Calculations on TlNaTeBr$_4$Cl$_2$ (No. 5) with AM05 yield a calculated band gap of 2.26 eV. With HISS, we obtain for Hg8Se5Te3 (P3m1) a calculated band gap of 0.00 eV. With r2SCAN, we obtain for AgNi2Co3 (P4/mmm) a calculated band gap of 0.00 eV. With HISS, we obtain for CsZnBiF$_6$ (No. 149) a calculated band gap of 6.43 eV. Calculations on Mg$_2$ScPb (No. 123) with r2SCAN+SOC yield a calculated band gap of 0.00 eV. With HSE06, we obtain for ordered In$_{0.2}$Al$_{0.8}$P$_{0.2}$As$_{0.8}$ (No. 160) (+1.5% uniaxial strain along [0001]) a calculated band gap of 1.44 eV. With CAM-B3LYP, we obtain for Na2TlInF6 (R3) (+1.5% shear strain between [0001] and [11-20]) a calculated band gap of 8.12 eV. With PBEsol, we obtain for half-Heusler TiIrSb (F-43m) (+2.4% uniaxial strain along [110], other dimensions held) a calculated band gap of 0.73 eV. In experiments on unstrained TiIrSb (F-43m), the optical gap is 2.4 eV (diffuse reflectance). Calculations on Sr$_2$PtH$_4$ (No. 139) (-2% biaxial strain in the (001) plane) with HSE06 yield a calculated band gap of 1.22 eV. Calculations on ordered In$_{0.2}$Ga$_{0.6}$Al$_{0.2}$As$_{0.4}$Sb$_{0.6}$ (No. 8) (at 4.5 GPa) with HSE06 yield a calculated band gap of 1.12 eV. With HSEsol, we obtain for RbCoF$_6$ (No. 166) a calculated band gap of 2.70 eV. Calculations on Zr$_3$C$_2$S (No. 194) with revTPSS yield a calculated band gap of 0.00 eV. Calculations on Ga3Al2N2Sb3 (R3m) with HSE12s yield a calculated band gap of 0.00 eV. With HSE12, we obtain for CsClF$_6$ (No. 148) a calculated band gap of 4.97 eV. Calculations on ordered Ga$_{0.5}$Al$_{0.5}$BSb$_2$ (No. 8) with HSE06 yield a calculated band gap of 0.62 eV. With r2SCANh, we obtain for In$_3$Ga$_2$AlAs$_6$ (No. 21) a calculated band gap of 1.04 eV.